Calculated properties

We ran DFT-PBEsol on YSc2InN4 in Pmm2 (+2% biaxial strain in the (010) plane) and found that its volume is 12.6 Å3/atom.
We ran r2SCAN+rVV10 on HfZrCoNi in Amm2 and found that its volume is 15.8 Å3/atom.
When B20 PtAl in P213 (-1.6% biaxial strain in the (111) plane) is calculated with EAM (force field), the volume is 15.2 Å3/atom.
When LaAu2Cd2 in Fmmm is calculated with DFT-HSE06, the average DOS within approximately ±0.4 eV of the Fermi level is 0.439 states/eV per atom and the ω_max(Γ) of the simulation cell is 161.4 1/cm.
When ScAg2GaS4 in I-4 is calculated with DFT-PBEsol, the E_form is -0.82 eV atom⁻¹.
We ran DFT-r2SCAN on InGa2AlSb4 in Amm2 (-1% biaxial strain in the (100) plane) and found that its lattice constant a is 4.447 Å, its lattice parameter b is 8.747 Å, its c lattice constant is 12.39 Å, its theoretical density is 5.295 g/cm3, its nearest-neighbor distance averaged over all atoms is 2.667 Å and its shortest Al–X distance (X in the first shell) is 2.666 Å.
When Mg3Cu2Pb in P4/mmm is calculated with PET-OMAD-S (machine-learned potential), the lowest zone-center optical phonon frequency (negative if imaginary) is 46.67 1/cm.
We ran MS1 on Au2PSe4 in I-42m (on the lattice of Cu2PSe4) and found that its average DOS within approximately ±0.2 eV of the Fermi level is 0.658 states/eV per atom.
In experiments on BaZrN2 (P4/nmm), the smallest direct gap is 1.99 eV (298 K, diffuse reflectance). When BaZrN2 in P4/nmm is calculated with sX-LDA, the calculated minimum direct band gap is 1.734 eV.
When InBiTa2O8 in P-1 ((001) plane strained biaxially by -0.8%) is calculated with DFT-HSE06, the longest Bi–neighbour distance in the first coordination sphere is 2.830 Å and the strain perpendicular to the (001) plane is 0.728 %.
When FeAsSiO in P4mm is calculated with AM05 (remark: not the ground state), the average DOS within approximately ±0.2 eV of the Fermi level is 0.904 states/eV per atom and the maximum site-projected spin moment is 3.235 μ_B.
We ran DFT-HSE06 on K2MgH3F in Immm (at p = 1.5 GPa) and found that its calculated minimum direct band gap is 5.159 eV.
We ran DFT-r2SCAN on ZnZr3 in P6_3/mmc (at the lattice parameters of MgZr3) (remark: doubtful: the average over energy may be far from the value at the Fermi level itself, and can even change the other way) and found that its average DOS within approximately ±0.2 eV of the Fermi level is 1.306 states/eV per atom.
We ran DFT-HSE06 on TiNbGaAl in Pmmm and found that its volume is 16.0 Å3/atom.
We ran DFT-PBEsol on RhGa3 in Pm-3m (remark: without LO-TO splitting) and found that its ω_max(Γ) is 193 1/cm.
When SrHfPd2 in P4/mmm is calculated with MACE-MPA-0 (machine-learned potential), the volume is 22.0 Å3/atom.
When ZrZn2Si in P4/mmm is calculated with DFT-PBEsol, the electrical resistivity at 300 K is 9.5 μΩ·cm.
When GeSb2Se4 in R-3m (at 0.5 GPa) is calculated with rVV10 (remark: without LO-TO splitting), the ω_max(Γ) is 194 1/cm.
When K2HfWO6 in Fm-3m is calculated with LAK (remark: doubtful), the orientationally averaged effective hole mass (harmonic average) is 1.580 m₀.
When Ti4C2SbTe in P-6m2 is calculated with DFT-PBEsol, the electrical resistivity at 300 K is 25.3 μΩ·cm.
We ran vdW-DF-cx on Sb3Al2AsN2P2 in Cm and found that its average DOS within approximately ±0.2 eV of the Fermi level is 0.102 states/eV per atom.
As measured, unstrained MoP (P-6m2) has a highest zone-centre phonon of 409 cm⁻¹ (single crystal, Raman at room temperature). We ran optB88-vdW on hexagonal MoP (+2.4% [11-20]/[0001] shear strain) (remark: without LO-TO splitting) and found that its ω_max(Γ) is 407 1/cm.
We ran MACE-MPA-0+D3(BJ) (machine-learned potential) on BaZnAsH in P3m1 and found that its bulk modulus K is 52 GPa.
We ran DFT-r2SCAN on SrTa2S5O in Cm (uniaxial ε_[001] = +2%, ε⊥ = 0) and found that its nearest-neighbor distance averaged over all atoms is 2.289 Å, its shortest S–X distance (X in the first shell) is 2.421 Å and its longest S–neighbour distance in the first coordination sphere is 2.509 Å.
We ran DFT-PBEsol on Sr3Se2Te in P-3m1 and found that its effective mass of electrons is 0.36 m₀.
When RhPdZnGa in P4mm is calculated with DFT-PBEsol, the lowest zone-center optical phonon frequency (negative if imaginary) is 111.2 1/cm, the ab-plane electron-phonon resistivity at 300 K is 8.595 μΩ·cm, the phonon contribution to the c-axis resistivity at 300 K is 10.51 μΩ·cm, the EPC constant λ is 0.246 and the electron mean free path at 300 K is 19.86 nm.
We ran r2SCAN+rVV10 on HfTiSe2Te2 in P3m1 (+1% biaxial strain in the (0001) plane) (remark: without LO-TO splitting) and found that its ω_max(Γ) is 276 1/cm.
We ran DFT-HSE06 on Mn6Se4TeS in Cm and found that its maximum site-projected spin moment is 4.628 μ_B.
We ran optB88-vdW on W2Nb2Te5Se3 in Pm and found that its average DOS within approximately ±0.4 eV of the Fermi level is 0.499 states/eV per atom.
When CaTlO6Br in P312 is calculated with DFT-PBEsol (remark: doubtful), the low-frequency dielectric constant is 19.4.
We ran DFT-r2SCAN on CrMoNi8 in P4/m and found that its lattice constant a is 5.596 Å, its c lattice constant is 3.486 Å, its theoretical density is 9.395 g/cm3 and its nearest-neighbor distance averaged over all atoms is 2.462 Å.
When ZrVWSi6 in Fmm2 is calculated with PET-MAD-S 1.6 (machine-learned potential), the bulk modulus K is 152 GPa.